{"compound": "ilmenite-type zinc metatitanate", "space_group": "R-3", "method": "r2SCAN", "lattice parameter a [Å]": 5.071, "cell length c [Å]": 13.87, "mass per unit volume [g/cm3]": 5.199, "average nearest-neighbour interatomic distance [Å]": 1.900, "shortest Zn–neighbor distance in the first coordination shell [Å]": 2.019, "first-shell Zn bond distance (max.) [Å]": 2.228, "experiment": "a = 5.079, c = 13.927 Å (ilmenite), density 5.12 g/cm³ (298 K)"}
{"compound": "Al2GaN3", "space_group": "I-4m2", "system": "pressure: 3 GPa", "method": "r2SCAN", "lattice parameter a [Å]": 3.109, "cell length c [Å]": 13.15, "mass per unit volume [g/cm3]": 4.330, "average nearest-neighbour interatomic distance [Å]": 1.891, "shortest Al–neighbor distance in the first coordination shell [Å]": 1.880, "first-shell Al bond distance (max.) [Å]": 1.888}
{"compound": "silicon carbide (SiC)", "space_group": "Imm2", "system": "pressure: 10 GPa", "method": "r2SCAN", "lattice parameter a [Å]": 3.045, "b-axis length [Å]": 9.260, "cell length c [Å]": 4.432, "mass per unit volume [g/cm3]": 3.197, "average nearest-neighbour interatomic distance [Å]": 1.741, "shortest C–neighbor distance in the first coordination shell [Å]": 1.596, "experiment": "SiC (4-layer polytype, P63mc) at ambient pressure: density 3.21 g/cm³ (ceramic, sintered, mixed 4H/6H, powder with 0.6 wt% O)"}
{"compound": "AlGaMgSe3Te", "space_group": "P1", "method": "HSE06", "lattice parameter a [Å]": 5.853, "b-axis length [Å]": 5.968, "cell length c [Å]": 6.801, "mass per unit volume [g/cm3]": 4.197, "average nearest-neighbour interatomic distance [Å]": 2.464, "average nearest-neighbor distance around Se (CN = 3) [Å]": 2.479}
{"compound": "Ga3RuCaLi", "space_group": "R3m", "system": "biaxially strained by +0.75% in the (0001) plane", "method": "r2SCAN", "lattice parameter a [Å]": 5.484, "cell length c [Å]": 12.23, "mass per unit volume [g/cm3]": 5.586, "average nearest-neighbour interatomic distance [Å]": 2.699, "shortest Ca–neighbor distance in the first coordination shell [Å]": 3.042, "first-shell Ca bond distance (max.) [Å]": 3.285}
{"compound": "h-BN", "space_group": "P63/mmc", "system": "at 4 GPa", "method": "r²SCAN+rVV10", "lattice parameter a [Å]": 2.495, "cell length c [Å]": 6.040, "mass per unit volume [g/cm3]": 2.532, "average nearest-neighbour interatomic distance [Å]": 1.440, "shortest N–neighbor distance in the first coordination shell [Å]": 1.440, "first-shell N bond distance (max.) [Å]": 1.440, "experiment": "BN (hexagonal, P63/mmc) at ambient pressure: a = 2.509, c = 6.674 Å, density 2.2 g/cm³"}
{"compound": "AlPd2Y", "space_group": "P6_3/mmc", "system": "pressure: 3 GPa", "method": "r2SCAN", "lattice parameter a [Å]": 4.318, "cell length c [Å]": 9.040, "mass per unit volume [g/cm3]": 7.480, "average nearest-neighbour interatomic distance [Å]": 2.678, "shortest Y–neighbor distance in the first coordination shell [Å]": 2.934, "first-shell Y bond distance (max.) [Å]": 2.972, "experiment": "AlPd2Y (P63/mmc) at ambient pressure: a = 4.339, c = 9.105 Å (single crystal, single-crystal X-ray diffraction)"}
{"compound": "PdYP", "space_group": "P6_3/mmc", "method": "r2SCAN", "lattice parameter a [Å]": 4.147, "cell length c [Å]": 7.571, "mass per unit volume [g/cm3]": 6.666, "average nearest-neighbour interatomic distance [Å]": 2.613, "shortest Pd–neighbor distance in the first coordination shell [Å]": 2.394, "first-shell Pd bond distance (max.) [Å]": 2.394}
{"compound": "iron(III) tantalate (FeTaO4)", "space_group": "I-4m2", "system": "biaxially strained by -3.6% in the (001) plane", "method": "HSE06", "lattice parameter a [Å]": 5.253, "b-axis length [Å]": 5.253, "cell length c [Å]": 10.52, "mass per unit volume [g/cm3]": 6.883, "average nearest-neighbour interatomic distance [Å]": 1.933, "shortest Ta–neighbor distance in the first coordination shell [Å]": 1.913}
{"compound": "MgK2H3F", "space_group": "Immm", "method": "r2SCAN", "lattice parameter a [Å]": 3.982, "b-axis length [Å]": 4.058, "cell length c [Å]": 13.44, "mass per unit volume [g/cm3]": 1.904, "average nearest-neighbour interatomic distance [Å]": 2.220, "shortest K–neighbor distance in the first coordination shell [Å]": 2.767}
{"compound": "wurtzite CdS", "space_group": "P63mc", "system": "+0.5% biaxial strain in the (11-20) plane", "method": "r2SCAN", "lattice parameter a [Å]": 4.177, "cell length c [Å]": 6.808, "mass per unit volume [g/cm3]": 4.689, "average nearest-neighbour interatomic distance [Å]": 2.550, "shortest Cd–neighbor distance in the first coordination shell [Å]": 2.550, "first-shell Cd bond distance (max.) [Å]": 2.557, "experiment": "unstrained CdS (greenockite (wurtzite), P63mc): a = 4.15, c = 6.73 Å; unstrained CdS (greenockite, P63mc): density 4.8 g/cm³ (specific gravity of mineral)"}
{"compound": "CdPb4STe4", "space_group": "R3m", "method": "PBEsol", "lattice parameter a [Å]": 4.420, "cell length c [Å]": 53.86, "mass per unit volume [g/cm3]": 8.110, "average nearest-neighbour interatomic distance [Å]": 3.078}
{"compound": "zircon-type lutetium orthovanadate", "space_group": "I4_1/amd", "method": "PBEsol", "lattice parameter a [Å]": 7.007, "cell length c [Å]": 6.176, "mass per unit volume [g/cm3]": 6.351, "average nearest-neighbour interatomic distance [Å]": 1.794, "min. NN distance for V [Å]": 1.706, "experiment": "a = 7.026, c = 6.231 Å (zircon), density 6.266 g/cm³ (zircon-type, single crystal, 296 K, X-ray density, single-crystal X-ray diffraction)"}
{"compound": "body-centered cubic sulfur hexafluoride", "method": "HSE06+D3", "remark": "doubtful: two programs disagree under rev-vdW-DF2", "lattice parameter a [Å]": 5.768, "experiment": "a = 5.89 Å (190 K, neutron powder diffraction)"}
{"compound": "α-lanthanum sesquisulfide", "method": "HSE06", "lattice parameter a [Å]": 7.596, "b-axis length [Å]": 4.147, "cell length c [Å]": 15.87, "mass per unit volume [g/cm3]": 4.970, "average nearest-neighbour interatomic distance [Å]": 2.883, "average nearest-neighbor distance around S (CN = 5) [Å]": 2.982, "experiment": "a = 7.66, b = 4.22, c = 15.95 Å (diffraction, on the paper's own axes), density 4.9 g/cm³ (α, pycnometry)"}
{"compound": "AlGa5P4As2", "space_group": "P3m1", "system": "-2% uniaxial strain parallel to [11-20]", "method": "HSE06", "lattice parameter a [Å]": 3.910, "cell length c [Å]": 19.54, "mass per unit volume [g/cm3]": 4.223, "average nearest-neighbour interatomic distance [Å]": 2.340, "shortest Al–neighbor distance in the first coordination shell [Å]": 2.389, "first-shell Al bond distance (max.) [Å]": 2.525}
{"compound": "Cu2Co2PtNi", "space_group": "P4/mmm", "method": "r2SCAN", "lattice parameter a [Å]": 2.600, "cell length c [Å]": 10.58, "mass per unit volume [g/cm3]": 11.58, "average nearest-neighbour interatomic distance [Å]": 2.510, "shortest Co–neighbor distance in the first coordination shell [Å]": 2.531, "first-shell Co bond distance (max.) [Å]": 2.648}
{"compound": "V2NbTaN4", "space_group": "Pmm2", "method": "r2SCAN", "lattice parameter a [Å]": 2.863, "b-axis length [Å]": 5.525, "cell length c [Å]": 4.927, "mass per unit volume [g/cm3]": 9.201, "average nearest-neighbour interatomic distance [Å]": 2.129}
{"compound": "indium monosulfide (InS)", "space_group": "Pnnm", "system": "biaxially strained by -4.5% in the (010) plane", "method": "r2SCAN", "lattice parameter a [Å]": 4.496, "b-axis length [Å]": 10.86, "cell length c [Å]": 3.785, "mass per unit volume [g/cm3]": 5.277, "average nearest-neighbour interatomic distance [Å]": 2.537, "shortest S–neighbor distance in the first coordination shell [Å]": 2.537, "experiment": "InS (Pnnm): a = 4.443, b = 10.642, c = 3.94 Å (diffraction, on the paper's own axes); unstrained InS (Pnnm): density 5.18 g/cm³"}
{"compound": "zeta-niobium(V) oxide", "method": "r2SCAN", "lattice parameter a [Å]": 12.79, "b-axis length [Å]": 4.893, "cell length c [Å]": 5.578, "mass per unit volume [g/cm3]": 5.224, "average nearest-neighbour interatomic distance [Å]": 1.857, "conventional unit cell angle β [degrees]": 104.6, "experiment": "a = 12.73 Å (crystal structure determination, on the paper's own axes), density 5.29 g/cm³ (B, X-ray)"}
{"compound": "ordered Ga0.5Al0.5P", "space_group": "C2/m", "system": "pressure: 1 GPa", "method": "r2SCAN", "lattice parameter a [Å]": 13.04, "b-axis length [Å]": 3.837, "cell length c [Å]": 6.643, "mass per unit volume [g/cm3]": 3.216, "average nearest-neighbour interatomic distance [Å]": 2.292, "shortest Ga–neighbor distance in the first coordination shell [Å]": 2.379}
{"compound": "4Hb-TaS2", "space_group": "P63/mmc", "method": "r²SCAN+D3(BJ)", "lattice parameter a [Å]": 3.342, "cell length c [Å]": 23.76, "mass per unit volume [g/cm3]": 7.085, "average nearest-neighbour interatomic distance [Å]": 2.464, "shortest S–neighbor distance in the first coordination shell [Å]": 2.459, "first-shell S bond distance (max.) [Å]": 2.469, "experiment": "a = 3.332, c = 23.62 Å (4Hb); TaS2 (phase not stated): density 6.86 g/cm³"}
{"compound": "HgCd2Te3", "space_group": "P-4m2", "method": "r2SCAN", "lattice parameter a [Å]": 4.646, "cell length c [Å]": 19.65, "mass per unit volume [g/cm3]": 6.330, "average nearest-neighbour interatomic distance [Å]": 2.840}
{"compound": "Ga6InP5As2", "space_group": "R3m", "system": "-1.5% uniaxial strain parallel to [11-20]", "method": "HSE06", "lattice parameter a [Å]": 3.945, "cell length c [Å]": 68.14, "mass per unit volume [g/cm3]": 4.591, "average nearest-neighbour interatomic distance [Å]": 2.393, "shortest As–neighbor distance in the first coordination shell [Å]": 2.421, "first-shell As bond distance (max.) [Å]": 2.529}